CuPt-ordered GaAlAs2(11-20) surface, 8.0 Å slab by revPBE+D3(BJ) → calculated smallest valence-to-conduction band gap at the same k-point 1.615 eV
MgCdTe2(110) surface (space group I-42d, tetragonal), 4.6 Å slab by HSE06@PBE → calculated smallest valence-to-conduction band gap at the same k-point 3.111 eV
Pb2SeTe (space group R-3m), (11-20) surface, 8.9 Å film by HSE06 → calculated smallest valence-to-conduction band gap at the same k-point 1.460 eV [experiment: bulk PbSe0.5Te0.5 (alloy, Fm-3m): band gap 0.3 eV (300 K, optical gap)]
MgZnO2(11-20) surface (space group P3m1, trigonal), 4.9 Å slab by LDA → calculated smallest valence-to-conduction band gap at the same k-point 2.129 eV [experiment: MgZnO2 (alloy, P63mc): band gap 4.5 eV (film)]
PbSnSSe(11-20) surface (space group R3m, rhombohedral), 8.5 Å slab by HSE06@PBE → calculated smallest valence-to-conduction band gap at the same k-point 1.666 eV
strontium monosulfide, film with its surfaces parallel to the (001) planes, about 9 Å thick, with lead in place of the outermost strontium by r²SCAN → calculated smallest valence-to-conduction band gap at the same k-point 1.408 eV
barium metatantalate(100) surface (space group Pbam, orthorhombic), 6.1 Å slab by GGA-PBE → calculated smallest valence-to-conduction band gap at the same k-point 3.373 eV [experiment: bulk BaTa2O6 (tetragonal, P4/mbm): band gap 3.8 eV]
MoSSe (space group P-3m1, trigonal), freestanding sheet, N = 3 layers by rev-vdW-DF2 → calculated smallest valence-to-conduction band gap at the same k-point 1.613 eV
quartz (silicon(IV) oxide) (space group P3_221, trigonal), (0001) slab, 9.1 Å slab by HSE06@PBE → calculated smallest valence-to-conduction band gap at the same k-point 5.682 eV [experiment: bulk SiO2 (P42/mnm): optical gap 8.75 eV (single crystal, 290 K, optical absorption threshold)]
disodium tetrasulfide(110) surface (space group I-42d, tetragonal), 3.4 Å slab by GGA-PBE → calculated smallest valence-to-conduction band gap at the same k-point 2.313 eV
cadmium monosulfide(10-10) surface (space group P6_3mc, hexagonal), 10.9 Å slab by HSE06 → calculated smallest valence-to-conduction band gap at the same k-point 2.099 eV [experiment: bulk CdS (sphalerite, F-43m): band gap 2.42 eV (298 K)]
GaAl2Sb3(11-20) surface (space group P3m1, trigonal), 8.7 Å slab by r²SCAN → calculated smallest valence-to-conduction band gap at the same k-point 1.322 eV
InAlP2 (space group P3m1), (11-20) surface, 8.0 Å film by HSE06 → calculated smallest valence-to-conduction band gap at the same k-point 2.600 eV [experiment: Al0.5In0.5P (alloy, F-43m): smallest direct gap 2.61 eV (film, 6e+17 carriers per cm³, p-type cladding layer in laser structure, photoreflectance)]
Ge2SeTe (space group P21/m), sheet, 2 layers by PBE0@PBE (remark: doubtful: the cells may differ in a second way, such as a distortion that only some of them made, so their differences needn't come from the stated change) → calculated smallest valence-to-conduction band gap at the same k-point 1.320 eV
Cu2AlGaO4 (space group P-3m1), (11-20) surface, 7.4 Å film by HSE06 → calculated smallest valence-to-conduction band gap at the same k-point 2.308 eV
Li2TaNbO6 (space group R-3) by r²SCAN → calculated smallest valence-to-conduction band gap at the same k-point 3.452 eV